Calculated properties

Crystal	Space group	System	Theory	Result	experimental value
copper aluminum ditelluride	Pna21	-	HSE06	calculated band gap 2.16 eV	CuAlTe2 (chalcopyrite, I-42d): band gap = 2.06 eV (300 K)
Be2Ge2AsP3	C2	-	HSE06	volume 17.9 Å³ per atom	-
Tm3BO6	Cmc21	(221) surface plane	r2SCAN	surface energy 1.17 J/m²	-
Ba3Th3MoSb2	P-62m	(10-10) surface plane	PBEsol	work function 2.35 eV	-
Pd5Tl3	Pbcm	neutral vacancy on the Pd sublattice (V_{Pd})	r2SCAN	change of the net moment by a vacancy 0.00 μB	-
SmAu4Si2	Cmmm	(151) surface plane	r2SCAN	work function 4.55 eV	-
Mg5Ta4O15	P1	-	r2SCAN	density 6.86 g/cm³; energy above competing phases 41 meV/atom; cohesive energy 6.53 eV/atom	-
Nb2O5	C2/m	-	r²SCAN+rVV10	magnetic moment 0.00 μB per atom	-
K2TaNbTe4	P-6m2	-	r²SCAN+rVV10	bulk modulus 51 GPa	-
Rb2Te3	Cmc21	-	HSE06	calculated band gap 1.12 eV	-
θ-tantalum nitride	P-6m2	(10-10) surface plane, sites: 1	RPA, on RPBE's structures	adsorption energy of H in the RPA -1.17 eV; adsorption energy of N in the RPA -1.46 eV; adsorption energy of H less that of N in the RPA 0.29 eV	-
GaAl3N4	Pmn21	Cl interstitial defect (Cl_{i})	the study of a defect (r²SCAN, against HSE06's band edges)	defect's formation energy in mid-gap, under the growth that favours it 8.29 eV; mid-gap cost of interstitial Cl from its element 6.60 eV	-
Na3AuO2	P42/mnm	-	r2SCAN	volume 17.7 Å³ per atom	volume = 17.97 Å³/atom (diffraction)
Mg9Zn2As4Te5	I-4m2	-	r²SCAN+rVV10	volume 27.6 Å³ per atom	-
ThPd4Pt8	I4/mmm	-	r2SCAN	bulk modulus 205 GPa	-
La3ScS	P4/nmm	-	r²SCAN+rVV10	density 5.36 g/cm³; energy above competing phases 100 meV/atom; cohesive energy 4.88 eV/atom; states at Fermi level 0.95 per eV per atom	-